{"compound": "HfMoGa", "space_group": "Imma, orthorhombic", "method": "DFT-r2SCAN", "electron-phonon coupling parameter": 0.457, "electronic MFP λe (T = 300 K) [nm]": 4.817}
{"compound": "InAlB₂N₄", "space_group": "Pm, monoclinic", "method": "DFT-r2SCAN", "direction-averaged hole mass mh (harmonic mean) [m0]": 0.697}
{"compound": "Ge₃C", "space_group": "R3m, rhombohedral", "system": "-1.5% strain applied along the [112̄0] axis", "method": "optB88-vdW", "theoretical energy band gap [eV]": 0.00}
{"compound": "LiCuInAlTe4", "space_group": "I-4", "method": "HSE12", "bulk modulus K [GPa]": 38}
{"compound": "HfTi₂GeO₈", "space_group": "Cmmm, orthorhombic", "method": "DFT-r2SCAN", "enthalpy of formation [eV/atom]": -3.01}
{"compound": "NbWAl", "space_group": "I4mm, tetragonal", "method": "DFT-PBEsol", "directionally averaged resistivity–mean free path product [10⁻¹⁶ Ω m²]": 16.57, "basal-plane resistivity scaling figure of merit (ρ0λ) [10⁻¹⁶ Ω m²]": 18.88, "ρ0λ along c [10⁻¹⁶ Ω m²]": 13.32, "isotropic Poisson ratio (VRH)": 0.293, "longitudinal wave velocity of the polycrystalline aggregate [km s⁻¹]": 5.521, "transverse sound velocity vt of the polycrystalline aggregate [km s⁻¹]": 2.986}
{"compound": "Y₂MoO₂", "space_group": "I4/mmm, tetragonal", "method": "DFT-PBEsol", "remark": "not the ground state", "Debye temperature from elastic wave velocities [K]": 323.7}
{"compound": "BaCaLi₂P₂", "space_group": "P3̄m1, trigonal", "method": "DFT (LDA)", "remark": "doubtful: it includes the strain energy of another functional's geometry", "enthalpy of formation [eV/atom]": -1.04}
{"compound": "YScAl2N4", "space_group": "P4/mmm", "method": "DFT-PBEsol", "enthalpy of formation [eV/atom]": -1.29}
{"compound": "Rb₂Ca₂SbBi", "space_group": "P4mm, tetragonal", "system": "+3% strain applied along the [100] axis", "method": "DFT-PBEsol", "theoretical energy band gap [eV]": 1.19}
{"compound": "Ge₂TeSe₄S₂", "space_group": "C2, monoclinic", "system": "-3% [010] uniaxial strain, lateral dimensions fixed", "method": "r2SCAN+rVV10", "lowest zone-center optical phonon frequency (negative if imaginary) [cm^-1]": 63.11}
{"compound": "FrCs₃CuBr₃", "space_group": "Amm2, orthorhombic", "method": "DFT-PBEsol", "electron effective mass [m0]": 0.56}
{"compound": "BaCu₂O₂", "space_group": "I4₁/amd, tetragonal", "system": "strained +2.25% in shear between [001] and [100]", "method": "DFT-PBEsol", "remark": "without LO-TO splitting", "maximum zone-center phonon frequency (no LO-TO splitting) [cm^-1]": 611}
{"compound": "BN", "space_group": "P-6m2", "system": "-4.5% uniaxial strain along [1-100]", "method": "DFT (LDA)", "volume [Å3/atom]": 8.4, "experimental value": "unstrained BN (F-43m): volume 5.91 Å³/atom (diffraction)"}
{"compound": "Nb4Ru2Mo3", "space_group": "P-3m1", "method": "DFT-HSE06", "remark": "doubtful: it includes the strain energy of another functional's geometry", "enthalpy of formation [eV/atom]": -0.25}
{"compound": "Pb₄SeTe₃", "space_group": "P4/mmm, tetragonal", "system": "+3% (110) biaxial strain, out-of-plane dimension fixed", "method": "DFT-PBEsol", "strain energy [meV atom⁻¹]": 21.33, "average in-plane stress (σxx + σyy)/2 (tensile > 0) [GPa]": 3.227}
{"compound": "tetragonal BaMoO₄", "system": "+1.6% strain applied along the [100] axis", "method": "DFT-r2SCAN", "static εr": 9.5, "experimental value": "unstrained BaMoO4 (I41/a): static permittivity 8.6 (polycrystal, microwave dielectric measurement)"}
{"compound": "HfSnPtS₆", "space_group": "P312, trigonal", "method": "BEEF-vdW", "remark": "doubtful", "direction-averaged hole mass mh (harmonic mean) [m0]": 1.471}
{"compound": "sphalerite (ZnS)", "system": "+2% (110) biaxial strain, out-of-plane dimension fixed", "method": "DFT-HSE06", "theoretical energy band gap [eV]": 3.13, "experimental value": "unstrained ZnS (sphalerite, F-43m): band gap 3.6 eV (at Γ)"}
{"compound": "Sc₆AlN₇", "space_group": "Immm, orthorhombic", "method": "MVS", "direction-averaged hole mass mh (harmonic mean) [m0]": 0.362}
{"compound": "SrMg₃O₄", "space_group": "Cmmm, orthorhombic", "method": "DFT-PBEsol", "volume [Å3/atom]": 11.3}
{"compound": "KCd₂InSe₄", "space_group": "I4̄2m, tetragonal", "method": "GW (G0W0 from HSE06)", "theoretical minimum direct energy gap [eV]": 1.887}
{"compound": "PdAl₂", "space_group": "Fm3̄m, cubic", "method": "DFT-HSE06", "volume [Å3/atom]": 17.1}
{"compound": "ZrSeTe", "space_group": "P3m1, trigonal", "method": "r2SCAN+D3(BJ)", "volume [Å3/atom]": 28.2}
{"compound": "Na2CdSiS3Te", "space_group": "Cm", "method": "DFT-HSE06", "enthalpy of formation [eV/atom]": -0.88}
{"compound": "ZrPt₂Se₆", "space_group": "P3̄m1, trigonal", "system": "under 8 GPa", "method": "r2SCAN+D3(BJ)", "unit-cell parameter a [Å]": 3.669, "c [Å]": 15.19, "volumetric mass density [g/cm³]": 8.956, "average nearest-neighbor distance [Å]": 2.535, "mean distance between the zirconium site and the 6 closest atoms [Å]": 2.651}
{"compound": "ZrVS3Se", "space_group": "P3m1", "method": "rVV10", "theoretical energy band gap [eV]": 0.00}
{"compound": "Mo₄Pt", "space_group": "R3̄m, rhombohedral", "method": "DFT (LDA)", "volume [Å3/atom]": 15.1}
{"compound": "MgLuNS", "space_group": "P4/mmm, tetragonal", "method": "DFT-PBEsol", "enthalpy of formation [eV/atom]": -1.44}
{"compound": "CsNbCl₆", "space_group": "R3̄, rhombohedral", "system": "under 2 GPa", "method": "DFT-HSE06", "lowest zone-center optical phonon frequency (negative if imaginary) [cm^-1]": 53.33}
{"compound": "MgZn₃SeTe₃", "space_group": "R3m, rhombohedral", "method": "WC", "remark": "doubtful: it includes the strain energy of another functional's geometry", "enthalpy of formation [eV/atom]": -0.58}
{"compound": "gamma-GaSe", "space_group": "R3m, rhombohedral", "system": "strained +4.5% in shear between [112̄0] and [11̄00]", "method": "HSE06+D3", "lowest zone-center optical phonon frequency (negative if imaginary) [cm^-1]": 58.01}